Compound & Space group & Case & Theory & Result & measured \\
\hline
niobium tin carbide MAX phase & - & - & DFT (r2SCAN) & logarithmic mean energy of the phonons that couple in r2SCAN 22.7 meV; London penetration depth without defects in r2SCAN 43 nm; coherence length without defects in r2SCAN 566 nm; spread of the superconducting gap over the Fermi surface in r2SCAN 55 %; product of λ and the phonons' mean square energy in r2SCAN 534 meV² & - \\
TmPd2Sn & Fm-3m & (211) surface & r2SCAN+rVV10 & work function 3.82 eV & - \\
ZrMoN₂ & Pnma & (101) facet & DFT (r2SCAN) & work function 3.51 eV & - \\
PbO & P4/nmm & - & DFT (r2SCAN) & net magnetic moment 0.00 μB/atom & - \\
Cs₂KSbF₆ & Fm-3m & - & DFT (r2SCAN) & bulk modulus 34 GPa & - \\
Cd₅OS₄ & I-4m2 & - & r2SCAN+rVV10 & density 5.14 g/cm³; energy above competing phases 53 meV/atom; cohesive energy 3.02 eV/atom & - \\
Th₃SiBi₂ & P-3m1 & - & DFT (r2SCAN) & density 9.89 g/cm³; energy above competing phases 12 meV/atom; cohesive energy 5.30 eV/atom; states at Fermi level 0.44 per eV per atom & - \\
LaCoGeN & P4/nmm & - & DFT (r2SCAN) & bulk modulus 145 GPa & - \\
LaSnBi & P4/nmm & - & rev-vdW-DF2 & volume 31.4 Å³/atom & - \\
MgMnO₃ ilmenite & - & - & derived from the RPA on the spins' coupling (on r2SCAN+U's orbitals) & lead of the best antiparallel order over parallel spins by the RPA 5 meV per magnetic atom & - \\
Os₅AlSi₄ & P4/mmm & temperature: 300 & self-consistent phonons (a learned potential corrected by r2SCAN, on DFT's structure as the potential relaxed it when warm) & lowest static frequency in the superlattice at 300 K by SCPH in a potential corrected to r2SCAN 23 cm⁻¹; static frequency of the softest mode that doubles the cell at 300 K by SCPH in a potential corrected to r2SCAN 23 cm⁻¹; static frequency of the lowest optical mode at Γ at 300 K by SCPH in a potential corrected to r2SCAN 40 cm⁻¹; anharmonicity σ, with zero-point motion, at 300 K by SCPH in a potential corrected to r2SCAN 0.21; volume at 300 K by SCPH in a potential corrected to r2SCAN 12.89 Å³ per atom; vibrational free energy at 300 K by SCPH in a potential corrected to r2SCAN 4.5 meV per atom & - \\
discandium trisulfide & R-3c & - & DFT (r2SCAN) & density 2.92 g/cm³; energy above competing phases 37 meV/atom; cohesive energy 5.54 eV/atom & Sc2S3 (Fddd): density 2.89 g/cm³ (pycnometer), cohesive energy 5.71 eV per atom (heats of formation) \\
Sr₆FeRh₃O₁₂ & R32 & - & r2SCAN+U & volume 13.3 Å³/atom & - \\
marcasite-type RuP2 & Pnnm & (101) surface & DFT (r2SCAN) & surface energy 1.63 J/m2 & - \\
Th3P4-type Nd₃Te₄ & - & - & DFT (r2SCAN) & formation energy -1.68 eV/atom & - \\
SrPd₂In & P6₃/mmc & (10-12) facet & DFT (r2SCAN) & work function 3.47 eV & - \\
Ca10(PO4)6Se & P-3 & - & DFT (r2SCAN) & formation energy -3.12 eV/atom & - \\
cubic perovskite barium metastannate & - & - & DD-r2SCANH with spin-orbit coupling & excess of the least direct gap over the band gap by DD-r2SCANH 0.38 eV & - \\
CaMg₂Sb₂ & P-3m1 & (10-12) facet & DFT (r2SCAN) & surface energy 0.62 J/m2 & - \\
LiSrAsO₄ & Pna2₁ & - & DFT (r2SCAN) & net magnetic moment 0.00 μB/atom & - \\
SrCoGe₃ & I4mm & - & DFT (r2SCAN) & net magnetic moment 0.00 μB/atom & - \\
spinel LiTi2O4 & Fd-3m & (100) surface & DFT (r2SCAN) & work function 2.58 eV & - \\
Ba2Ca2As2O & I4/mmm & - & DFT (r2SCAN) & bulk modulus 49 GPa & - \\
Ga₂GeTe & I-42d & - & r2SCAN+rVV10 & shear modulus 34 GPa; Young's modulus 84 GPa & - \\
InNbO4 & P2/c & - & DFT (r2SCAN) & bulk modulus 182 GPa & bulk modulus 179 GPa (wolframite) \\
tetragonal spinel manganese orthotitanate & - & - & PBEsol+DMFT at 600 K, paramagnetic & largest instantaneous local moment along one axis by DMFT 4.84 μB; paramagnet's largest lasting local moment along one axis by DMFT 4.83 μB & - \\
Cs₃HSe₂O₈ & C2/m & - & DFT (r2SCAN) & volume 19.5 Å³/atom & Cs3HSe2O8 (P21/m): volume 18.88 Å³/atom (diffraction) \\
AgBiSBr2 & Cmcm & - & r2SCAN+rVV10 & volume 25.8 Å³/atom & - \\
Zr₃WN₆ & Ia-3 & (332) facet & DFT (r2SCAN) & surface energy 1.33 J/m2 & - \\
MgV₄O₁₀ & P2₁ & - & r2SCAN+U & density 3.36 g/cm³; energy above competing phases 50 meV/atom & - \\
tetragonal SrCuO₂ & - & (101) facet & DFT (r2SCAN) & surface energy 1.10 J/m2 & - \\
Ca₃AlAs₃ & Pnma & - & hybrid DFT (HSE06) & computed band gap 1.35 eV & - \\